Computed values

We ran DFT-HSE06 on W3Ir2Ni in Amm2 and found that its theoretical band gap is 0.00 eV. When tetragonal BeCN2 in I-42d is calculated with DFT (LDA), the theoretical band gap is 4.42 eV. We ran PBEsol+DMFT on monoclinic Co3Ca2O8 in C2/m and found that its theoretical band gap is 0.00 eV. We ran HISS on tetragonal ordered CdS0.5Se0.5 in I41/amd and found that its theoretical band gap is 1.04 eV. When B2 IrYb is calculated with HSEsol, the theoretical band gap is 0.00 eV. We ran rMS-RPBEl on monoclinic gallium(II) iodide in C2 and found that its theoretical band gap is 2.85 eV. When the (10-10) surface of La3Te2S in P-3m1 (11.2 Å film) is calculated with HSE12s, the theoretical band gap is 0.00 eV. We ran DFT-HSE06 on Gd2SCl4 in C2/c and found that its theoretical band gap is 4.46 eV. In the lab, bulk FeSi (B20 (ε), P213) shows a band gap of 0.05 eV. We ran rMS-RPBEl on the (110) surface of FeSi in Pm-3m (5.8 Å film) and found that its theoretical band gap is 0.00 eV. When the (100) surface of Sb2OS2 in Cmc21 (3.9 Å film) is calculated with DFT-HSE06 (remark: doubtful: the cells may differ in a second way, such as a distortion that only some of them made, so their differences needn't come from the stated change), the theoretical band gap is 2.12 eV. When a two-dimensional crystal of monoclinic In2Bi2Sb2Te9 in Cm (2 layers thick) is calculated with HSE06+D3(BJ), the theoretical band gap is 0.50 eV. We ran DFT (LDA) on the (100) surface plane of tetragonal tricopper germanide in I4/mmm (7.3 Å thick film) and found that its theoretical band gap is 0.00 eV. When orthorhombic plutonium diantimonide in Cmce is calculated with PBEsol+SOC, the theoretical band gap is 0.00 eV. Experimentally, bulk Co3Si (phase not stated) has a band gap of 0 eV (metallic, no gap). When the (100) surface plane of orthorhombic Co3Si in Pmmn (4.0 Å thick film) is calculated with HSEsol, the theoretical band gap is 0.00 eV. We ran DFT (LDA) on the (110) surface plane of tetragonal RhWV2 in P4/mmm (4.3 Å thick film) and found that its theoretical band gap is 0.00 eV. When the (010) surface plane of orthorhombic Au2Pd2Ca7 in Imm2 (15.2 Å thick film) is calculated with DFT-HSE06, the theoretical band gap is 0.00 eV. We ran HSEsol+SOC on the (010) surface plane of monoclinic YLuO4 in Cm (7.3 Å thick film) and found that its theoretical band gap is 3.95 eV. When the (100) surface of Ta2NbWRu2 in Cmmm (6.7 Å film) is calculated with DFT-HSE06, the theoretical band gap is 0.00 eV. When the (010) surface plane of HT-PtTiGe (3.9 Å thick film) is calculated with MS-PBEl, the theoretical band gap is 0.00 eV. In the lab, bulk Cd0.5Zn0.5Se (alloy, F-43m) shows a band gap of 2.1 eV (experimental value quoted from Adachi's 2009 compilation). We ran DFT-HSE06 on the (11-20) surface plane of rhombohedral ordered Cd0.5Zn0.5Se in R3m (4.1 Å thick film) and found that its theoretical band gap is 3.04 eV. When a two-dimensional crystal of rhombohedral Sn2ZrSe6 in R-3 (1 layer thick) is calculated with HSE06+D3, the theoretical band gap is 1.11 eV. Experiment gives bulk CaSnO3 (R-3) a band gap of 4.4 eV (powder, optical absorption). When the (10-11) surface plane of rhombohedral calcium tin oxide in R-3 (13.6 Å thick film) is calculated with DFT-HSE06, the theoretical band gap is 3.75 eV. As measured, bulk EuAuAs (P63/mmc) has a band gap of 0 eV (metallic, no gap). We ran DFT-PBEsol on the (11-20) surface of EuAuAs in P63/mmc (4.4 Å film) and found that its theoretical band gap is 0.00 eV. When monoclinic VNb3B4 in Pc is calculated with DFT-HSE06, the theoretical band gap is 0.00 eV.